Calculated properties

Compound & Space group & Case & Method & Remark & Result & expt. \\
\hline
cubic BAs & F-43m & at 12 GPa & DFT (LDA) & - & calculated Eg 1.13 eV & BAs (zincblende, F-43m) at ambient pressure: band gap 1.82 eV \\
cubic diamond (carbon) & - & P = 6 GPa & DFT (PBEsol) & - & lattice parameter a 3.541 Å; crystal density 3.593 g/cm³; mean distance to the closest neighbouring atom 1.533 Å; minimum first-shell distance around C 1.533 Å; maximum distance from C to its first-shell neighbors 1.533 Å; relative change in volume ΔV/V0 -1.291 % & C (diamond, Fd-3m) at ambient pressure: a = 3.567 Å (298 K, natural specimen, X-ray diffraction), density 3.5 g/cm³ (300 K) \\
Al2NiRu & P4/mmm, #123 & cell parameters taken from RuNiSi2 & PET-OMat-S (machine-learned potential) & without LO-TO splitting & highest phonon wavenumber at q = 0 (without LO–TO splitting) 430 1/cm & - \\
AgCNi3 & Pm-3m, #221 & - & DFT (PBEsol) & - & net magnetization 0.10 μB/atom & - \\
rock-salt HfN & Fm-3m & - & DFT (PBE) & - & electronic density of states near the Fermi level (within about 0.2 eV) 0.312 states/eV per atom; ⟨vF⟩ 10.64 10⁵ m/s; polarization-averaged intraband plasma energy 9.152 eV; bulk resistivity × MFP, directional mean 6.611 10⁻¹⁶ Ω m² & HfN (Fm-3m): plasma energy 8.09 eV (film, 295 K, Drude-Lorentz fit to published optical spectra) \\
N4TaTi2Zr & P4mm, #99 & - & DFT (PBEsol) & - & electronic density of states near the Fermi level (within about 0.2 eV) 0.397 states/eV per atom; isotropic shear modulus μ (Hill approximation) 168.2 GPa; aggregate Young's modulus Y (VRH) 424.2 GPa; elastic stiffness coefficient c11 511.3 GPa; elastic stiffness coefficient c12 263.9 GPa; elastic stiffness coefficient c13 128.9 GPa & - \\
antifluorite beryllium carbide & - & - & HSE06@PBE & - & calculated Eg 1.91 eV & - \\
zinc-blende indium phosphide & - & - & GW (G₀W₀@PBE) & - & calculated Eg 1.10 eV & band gap 1.34 eV (298 K) \\
magnesium germanium nitride & R-3m, #166 & - & DFT (PBEsol) & - & bulk modulus B 198 GPa & - \\
C2NbTi & P4/mmm, #123 & - & DFT (LDA) & - & electronic density of states near the Fermi level (within about 0.2 eV) 0.322 states/eV per atom; ⟨vF⟩ 6.343 10⁵ m/s; polarization-averaged intraband plasma energy 5.899 eV; basal-plane Drude plasma energy ħω_p 5.842 eV; c-axis Drude plasma frequency 6.013 eV; bulk resistivity × MFP, directional mean 9.533 10⁻¹⁶ Ω m² & - \\
ClF3Li4 & Pm-3m, #221 & - & DFT (LDA) & doubtful & effective mass of electrons 0.59 m_e & - \\
Ru2Ti & I4/mcm, #140 & - & SevenNet-l3i5 (machine-learned potential) & - & maximum phonon frequency at Γ (simulation cell) 361.4 1/cm & - \\
hcp silver & - & P = 1.5 GPa & DFT (r2SCAN) & - & resistivity ρ at 300 K 1.8 μΩ cm & Ag (fcc, Fm-3m) at ambient pressure: resistivity 1.62 μΩ cm (293 K) \\
CWZr & P3m1, #156 & - & DFT (PBEsol) & - & θD from the mean sound velocity 340.7 K & - \\
wurtzite BP & P63mc & - & DFT (PBEsol) & - & elastic stiffness coefficient c13 28.19 GPa; elastic stiffness coefficient c33 464.6 GPa; elastic stiffness coefficient c44 133.7 GPa; Poisson's ratio (Hill) 0.135; theoretical Vickers hardness (Hv, empirical model) 24.72 GPa; polycrystalline longitudinal elastic wave velocity vl 11.37 km s⁻¹ & BP (F-43m): Poisson's ratio 0.19, Vickers hardness 33 GPa (indentation) \\
tetragonal rutile tin dioxide & - & - & DFT (PBE) & - & effective mass of electrons 0.16 m_e & electron mass 0.3 m_e (density-of-states) \\